SmY (P6₃/mmc) / MACE-MPA-0 (machine-learned potential) (remark: not the ground state) / bulk modulus: 41 GPa
NbMo₃N₄ (P3̄m1) / r²SCAN / volume: 10.2 Å³/atom
KSrCO₃F (P6̄m2), uniaxial [0001] strain of +3% / LDA / energy relative to the unstrained cell: 5.115 meV/atom / uniaxial stress, positive in tension: 3.486 GPa
TaSi₄C₃Ge₂ (P3m1), P = 1 GPa / PBEsol / density of states within about 0.2 eV of the Fermi level: 0.304 states/eV per atom
NbHfTe4 (P-6m2) / rev-vdW-DF2 / calculated band gap: 0.00 eV
PbCaO₂ (P6̄m2) / GW (G0W0 from PBE) / calculated band gap: 1.87 eV
GaSr₂VO₆ (P4/mmm) / LDA+U / calculated band gap: 0.00 eV
MnGa₄ (Im3̄m) / MS2 / largest spin moment on one atom: 1.305 μB; vs lab value: ordered moment 0.8 μB (for Mn, at 1.5 K, by neutron powder diffraction, on a polycrystal)
InGa₃As₄ (Cm), (100) biaxial strain, ε = +0.8% / PBE+D3(BJ) / calculated band gap: 0.00 eV; vs lab value: In0.25Ga0.75As (alloy, F-43m): band gap 1.18 eV (film, strained on GaAs, optical measurement)
SiGe (P3m1), +1.2% biaxial strain in the (0001) plane / GFN1-xTB (tight binding) / volume: 23.5 Å³/atom
Pb₂HfTiO₆ (P4mm), uniaxial [001] strain of +0.5% / PBEsol / lattice constant a: 5.623 Å / lattice constant c: 4.209 Å / density: 9.192 g/cm³ / mean distance to the nearest neighbour: 2.043 Å / shortest distance from Hf to its first shell of neighbours: 1.988 Å / longest distance from Hf to its first shell of neighbours: 2.221 Å
bismuth tellurochloride (BiTeCl) (P6₃mc), (0001) biaxial strain, ε = -0.8% / GW (G0W0 from LDA) / calculated band gap: 1.85 eV; vs lab value: BiTeCl (P63mc): band gap 0.77 eV (an absorption edge that doping may raise slightly, at 5 K, by infrared transmission, on thin flakes)